Calculated properties

With rMS-RPBEl, we obtain for LiICl2 (P63/mmc) an atomic volume of 30.8 Å³/atom.
With DFT-LDA, we obtain for As2CuO2Y2Zn (P-4m2) (+1.6% biaxial strain in the (110) plane) an atomic volume of 16.2 Å³/atom.
With r2SCAN meta-GGA, we obtain for As3Ga4InSb2 (R3m) an atomic volume of 26.3 Å³/atom.
With r2SCAN meta-GGA, we obtain for Pt3Si2Zr (P6/mmm) an atomic volume of 16.1 Å³/atom.
With HSE03+SOC, we obtain for Hf2Mn (I4/mmm) an atomic volume of 18.1 Å³/atom.
With MACE-MPA-0 (machine-learned potential), we obtain for As2CsMg4P (P4/mmm) (at 3 GPa) an atomic volume of 24.0 Å³/atom.
Calculations on Hg4OTe3 (P3m1) with HSE06 hybrid DFT yield an atomic volume of 30.7 Å³/atom.
Calculations on Cd2STe3Zn2 (Amm2) with DFT-LDA yield an atomic volume of 28.0 Å³/atom.
With OFR2, we obtain for AlB2P3 (P3m1) (-1.5% uniaxial strain along [0001]) an atomic volume of 14.3 Å³/atom.
Calculations on Se5Sn7Te2 (R-3m) with DFT (PBEsol) yield an atomic volume of 27.6 Å³/atom.
Calculations on BGaTa2 (P6_3/mmc) with HSE06 hybrid DFT yield an atomic volume of 14.9 Å³/atom.
Calculations on Ta5NbC3 (Cm) with PET-OMAD-S (machine-learned potential) yield an atomic volume of 13.7 Å³/atom.
With r2SCAN+D4, we obtain for RbCuO (Cmcm) an atomic volume of 23.2 Å³/atom. Experiment gives RbCuO (I4/m) a volume of 22.12 Å³/atom (diffraction).
Calculations on N4Nb2TiV (Pmm2) with r2SCAN+SOC yield an atomic volume of 9.9 Å³/atom.
With optB86b-vdW, we obtain for CoRh3 (Pm-3m) an atomic volume of 13.1 Å³/atom.
Calculations on Ag2I4Zn (I-4) with DFT-LDA yield an atomic volume of 32.7 Å³/atom.
With HSE06 hybrid DFT, we obtain for CaIrSn (P4/nmm) (at 3 GPa) an atomic volume of 22.2 Å³/atom.
Calculations on L12 Pt3Ni (Pm-3m) with MACE-MPA-0 (machine-learned potential) yield an atomic volume of 14.6 Å³/atom.
With DFT (PBEsol), we obtain for Al2ScSi (Cmcm) an atomic volume of 16.8 Å³/atom.
Calculations on F6PdSr (Fm-3m) (+3% biaxial strain in the (001) plane) with HSE06 hybrid DFT yield an atomic volume of 21.0 Å³/atom.
Calculations on MnNi4 (I4/m) with MEAM (force field) yield an atomic volume of 11.2 Å³/atom.
With PBEsol+D3, we obtain for Al3NP2 (Imm2) (at 20 GPa) an atomic volume of 14.3 Å³/atom.
With r2SCAN meta-GGA, we obtain for CdIn4P4Se (R3m) an atomic volume of 26.3 Å³/atom.
Calculations on NiSi4Ti (R-3m) (+1.5% uniaxial strain along [11-20]) with DFT (PBEsol) yield an atomic volume of 14.5 Å³/atom.